Compound & Symmetry & Case & Theory & Result & measured \\
\hline
Mn2VF6 & C2/m & - & r2SCAN+U & largest atomic moment 4.28 μB; magnetisation 0.00 T; lead of parallel spins over the best other order -10 meV per magnetic atom & - \\
NiNa$_2$N & P$\bar{3}$m1 & double counting: fixed, kelvin: 600 & PBEsol+DMFT at 600 K with a fixed double counting & magnetic ions' share of the states at the poorer edge of the gap by DMFT, taken as 0 if there is no gap or a wide band sets it 0.0 % & - \\
AgBi3Te2S3 & P3m1 & - & PBE & volume 28.7 Å³ per atom & - \\
Hg$_2$Gd & P6/mmm & - & r2SCAN & magnetic moment 2.53 μB per atom & - \\
WO$_2$Cl$_2$ (tungsten dichloride dioxide) & Fmm2 & - & PBEsol & theoretical band gap 2.38 eV & WO2Cl2 (Cc): band gap = 2.8 eV (UV-vis diffuse reflectance) \\
ReNbLa$_2$N$_6$ & Pc & - & r2SCAN+rVV10 & magnetic moment 0.00 μB per atom & - \\
CrPtSr$_2$O$_6$ & P2$_1$/c & - & r2SCAN & largest atomic moment 1.72 μB; magnetisation 0.20 T; lead of parallel spins over the best other order 4 meV per magnetic atom & - \\
Ti$_2$LaBaO$_5$ & P4/mmm & - & r2SCAN & volume 13.5 Å³ per atom & - \\
Sr2Cu3O4Br2 & I4/mmm & - & PBE & magnetic moment 0.00 μB per atom & - \\
ordered TiRu$_2$Ge$_{0.5}$Si$_{0.5}$ & P4/mmm & - & r2SCAN & shear modulus 141 GPa; Young's modulus 357 GPa & - \\
MnTlAs & I4/mmm & - & r2SCAN & largest atomic moment 3.87 μB; magnetisation 0.00 T; size of the spin polarisation at Fermi level 0.0 %; lead of parallel spins over the best other order -378 meV per magnetic atom & - \\
LiNbF$_6$ (lithium hexafluoroniobate) & R$\bar{3}$ & - & r2SCAN & density 3.34 g/cm³; energy above competing phases -84 meV/atom; cohesive energy 5.04 eV/atom & - \\